First-principles data

We ran GFN1-xTB (tight binding) on a neutral Ge self-interstitial in ordered Sn$_{0.125}$Ge$_{0.75}$Si$_{0.125}$ (#156) (cell size N$_{atoms}$ = 32) and found that its N(E) within ~0.4 eV of E$_F$ is 0.177 states/eV per atom.
When a sheet of Janus SnSSe (P3m1) (1 layer) is calculated with PBEsol+D3, the calculated energy gap is 0.87 eV. When SnSSe (alloy, P-3m1) is measured, the band gap is 1.59 eV (nanostructure, diffuse reflectance).
We ran PET-OMat-S (machine-learned potential) on VCrTe$_3$ (#148) and found that its V/N is 24.7 Å³/atom.
When a substitutional Au impurity at the Cd site in wurtzite cadmium monosulfide (-0.8% biaxial strain in the (0001) plane, 1/18 doping) is calculated with PBE0, the calculated HOMO-LUMO gap is 1.262 eV, the total magnetic moment per cell is 1 μB and the maximum local spin moment is 0.284 μB.
We ran DFT (PBE) on the (100) face of Ta$_3$Ga$_2$ (#127) (d$_{slab}$ = 3.4 Å) and found that its electron work function is 4.43 eV.
We ran PBE+D3(BJ) on a sheet of Hf2VSe6 (C2/m) (1 layer) and found that its electron work function is 5.43 eV.
When an isolated sheet of ZnGeBr$_6$ (#146) (1L nanosheet) is calculated with PBE+D3(BJ), the cleavage energy E$_{cl}$ is 0.20 J m⁻².
We ran HSE06 hybrid DFT on PbMnCl$_2$I$_2$ (#10) (remark: doubtful: the step to a band edge, which was taken from another method's bands, may not hold here) and found that its calculated energy gap is 3.30 eV.
We ran r2SCAN meta-GGA on the (111) face of Na$_2$PtH$_6$ (#225) (d$_{slab}$ = 12.5 Å) and found that its surface energy per unit area is 0.22 J m⁻².
When the (101) face of SrNi$_2$As$_2$ (#139) (d$_{slab}$ = 3.9 Å) is calculated with DFT (PBE), the conduction band minimum below the vacuum level is 4.50 eV.
We ran PET-OMat-S (machine-learned potential) on NiPdGe$_2$ (#31) and found that its V/N is 15.2 Å³/atom.
When a neutral Lu-on-In antisite in LuAu2In (Fm-3m) (32-atom cell) is calculated with LAK, the N(E) within ~0.4 eV of E$_F$ is 0.364 states/eV per atom.